DFT results

Compound, Space group, Case, Method, Result, measured
Hf3VN, "Cmcm, No. 63", -, HSE, V/N 17 Å³/atom, -
Ba2In6Sn (10-10), "P-3m1, No. 164", 11.7 Å thick film, SG4, electron work function 2.8 eV, -
Ba4Sr2Ca3, "C2/m, No. 12", -, GGA-PBEsol, mean density of states in a window of roughly ±0.2 eV centred on EF 1.440 states/eV per atom; arithmetic mean of the Voigt and Reuss shear moduli 5.89 GPa; polycrystalline Young's modulus (Hill) 15.13 GPa; Poisson's ratio νH in the Hill approximation 0.285; isotropic aggregate VP 2.518 km s⁻¹; shear sound speed (polycrystalline) 1.381 km s⁻¹, -
Hf4Co7Ge6, "Im-3m, No. 229", -, HSE12s, mean density of states in a window of roughly ±0.4 eV centred on EF 0.508 states/eV per atom, -
Rb2NaIrBr6 (11-20), "P-3m1, No. 164", 11.0 Å thick film, MS0, conduction band minimum below the vacuum level 3.5 eV, -
zinc-blende mercury sulfide, -, "point defect Pb(Hg), 1/16 substitution", HISS, calculated largest energy gap near the Fermi level 1.073 eV; calculated energy gap between occupied and unoccupied states 1.073 eV, "HgS (F-43m): optical gap 0.54 eV (film, absorption edge from transmission and reflection)"
Zr6CN2, "P-31m, No. 162", "point defect Va(N)^{×}, 27-atom supercell", LDA, mean density of states in a window of roughly ±0.4 eV centred on EF 0.884 states/eV per atom, -
LaAg2Zn (11-20), "R-3m, No. 166", 4.6 Å thick film, GGA-PBEsol, mean density of states in a window of roughly ±0.2 eV centred on EF 0.972 states/eV per atom, -